First-principles data

Calculations on MnNiIr2 (P-6m2) with r2SCAN meta-GGA yield a largest atomic moment of 3.50 μB, a magnetisation of 0.00 T, a size of the spin polarisation at Fermi level of 0.0 % and a lead of parallel spins over the best other order of -138 meV per magnetic atom. With r2SCAN meta-GGA, we obtain for Cr₃S₈ (R3̄, #148) a theoretical least direct gap of 0.98 eV. Calculations on RbFe(O₂)(S₂O₆) (P2/m, #10) with HSE06 hybrid DFT yield a magnetic moment of 0.42 μB per atom. Calculations on NdNiGa₂ (Cmmm, #65) with DFT (PBE) yield a density of 7.37 g/cm³, an energy above competing phases of -28 meV/atom and a states at Fermi level of 0.63 per eV per atom. Calculations on SrSn₂P₂ (R3̄m, #166) with DFT (PBE) yield a formation energy of -0.54 eV per atom. With r2SCAN+rVV10, we obtain for hexagonal WC (P-6m2) a magnetic moment of 0.00 μB per atom. Calculations on KCuF₃ (Pm3̄m, #221) with r2SCAN meta-GGA yield a density of 4.12 g/cm³, an energy above competing phases of 21 meV/atom, a cohesive energy of 3.85 eV/atom and a states at Fermi level of 0.19 per eV per atom. With r2SCAN meta-GGA, we obtain for BaSr2Ag3P3 (P-62m) a theoretical band gap of 0.00 eV. With r2SCAN+U, we obtain for BaNiO2 (I-42d) a formation energy of -1.87 eV per atom. In experiments on MgSe (rock salt, Fm-3m), the electronic permittivity is 5.9. Calculations on zinc-blende MgSe (F-43m) with r2SCAN meta-GGA yield an electronic permittivity by r2SCAN of 4.24. Calculations on K₂Zn₃S₄ (Ibam, #72) with DFT (PBE) yield a volume of 23.6 Å³ per atom. With r2SCAN meta-GGA, we obtain for ScNi4Hg (F-43m) a theoretical band gap of 0.00 eV. Calculations on LuScAs₂ (P4̄m2, #115) with r2SCAN meta-GGA yield a bulk modulus of 58 GPa. With DD-r2SCANH with spin-orbit coupling, we obtain for Ba2NiH6 (Cmce) an excess of the least direct gap over the band gap by DD-r2SCANH of 0.00 eV. Calculations on Lu2Co17 (R-3m) (transition: Curie) with PBE force theorem, mean field yield a mean-field Curie temperature by the force theorem of 1517 K. Calculations on PrRhTe (I4₁md, #109) with r2SCAN meta-GGA (remark: 4f moments left out) yield a magnetic moment of 0.00 μB per atom. Calculations on cinnabar (HgS) with HSE06+D3 yield a magnetic moment of 0.00 μB per atom. Calculations on LaRh₄Te (P6̄m2, #187) with r2SCAN meta-GGA yield a formation energy of -0.47 eV per atom. With r2SCAN meta-GGA, we obtain for BaCo₂F₆ (Pmmn, #59) a magnetic moment of 0.00 μB per atom. Calculations on Lu3SbF12 (P3m1) with HSE06 hybrid DFT yield a theoretical least direct gap of 6.04 eV. With r2SCAN meta-GGA, we obtain for diaspore-type Fe(OH)F a volume of 9.8 Å³ per atom. With r2SCANh, we obtain for ordered Mg₀.₈Zn₀.₂O (R3̄m, #166) a formation energy of -2.71 eV per atom. Calculations on ZrBe₂ (Fd3̄m, #227) with r2SCAN meta-GGA yield a volume of 13.3 Å³ per atom. In experiments on CuInGeSe4 (tetragonal), the band gap is 1.26 eV. With HSE06+D3, we obtain for CuInGeSe4 (I-4) a theoretical band gap of 1.85 eV. Calculations on Pb₂OI₂ (C2/m, #12) with HSE06 hybrid DFT yield a theoretical least direct gap of 2.99 eV. With r2SCAN+rVV10, we obtain for Cs4CdBi2 (R-3m) a magnetic moment of 0.00 μB per atom. With r2SCAN+U, we obtain for Fe₂OF₄ (P2/m, #10) a volume of 13.4 Å³ per atom. Calculations on Eu₆N₃Br₂F (P3̄m1, #164) with r2SCAN+rVV10 yield a formation energy of -1.87 eV per atom. Calculations on CeCoGa (C2/m, #12) with r2SCAN meta-GGA yield a magnetic moment of 0.00 μB per atom. With r2SCAN+rVV10, we obtain for RbNiIO6 (P312) a formation energy of -0.91 eV per atom. Measurements on AlPO4 (P3221) find a volume of 12.88 Å³/atom (298 K, diffraction). Calculations on AlPO4 (Cmcm) with DFT (PBE) yield a volume of 10.1 Å³ per atom. Calculations on PaUO5 (Ima2) with r2SCAN+rVV10 yield a theoretical band gap of 0.95 eV.